{"formula": "cubic lithium astatide (LiAt)", "sg": "F-43m, cubic", "xc": "HSE06", "volume per atom [Å^3/atom]": 36}
{"formula": "MgGaAlSeS2Te", "sg": "P1", "case": "+1.6% biaxial strain in the (001) plane", "xc": "HSE06", "volume per atom [Å^3/atom]": 26}
{"formula": "AlTaSe4", "sg": "P2/c", "xc": "r2SCAN", "volume per atom [Å^3/atom]": 23}
{"formula": "trigonal HfPtS4", "sg": "P-3m1, trigonal", "case": "(0001) plane strained biaxially by -1%", "xc": "HSE06+D3", "volume per atom [Å^3/atom]": 20}
{"formula": "tetragonal Hg2In3Na3Te8", "sg": "P-4, tetragonal", "xc": "rev-vdW-DF2", "volume per atom [Å^3/atom]": 39}
{"formula": "cubic potassium zinc fluoride", "case": "under 15 GPa pressure", "observed": "KZnF3 (Pm-3m) at ambient pressure: volume = 13.29 Å³/atom (diffraction)", "xc": "r2SCAN", "volume per atom [Å^3/atom]": 12}
{"formula": "cubic H6PdRb2", "sg": "Fm-3m, cubic", "xc": "LDA", "volume per atom [Å^3/atom]": 16}
{"formula": "hexagonal Al2IrMg4Pt", "sg": "P-6m2, hexagonal", "xc": "PET-OMat-S (machine-learned potential)", "volume per atom [Å^3/atom]": 18}
{"formula": "LaTaO4", "sg": "C2/c", "observed": "LaTaO4 (Cmc21): volume = 13.61 Å³/atom (diffraction)", "xc": "r2SCAN", "volume per atom [Å^3/atom]": 14}
{"formula": "cubic GeMg2Se4", "sg": "Fd-3m, cubic", "xc": "r2SCAN+D3(BJ)-ATM", "volume per atom [Å^3/atom]": 23}
{"formula": "GaTaO4", "sg": "Cmmm", "xc": "SG4", "volume per atom [Å^3/atom]": 11}
{"formula": "rhombohedral Be3Hg2SSe4", "sg": "R3m, rhombohedral", "xc": "r2SCAN+SOC", "volume per atom [Å^3/atom]": 21}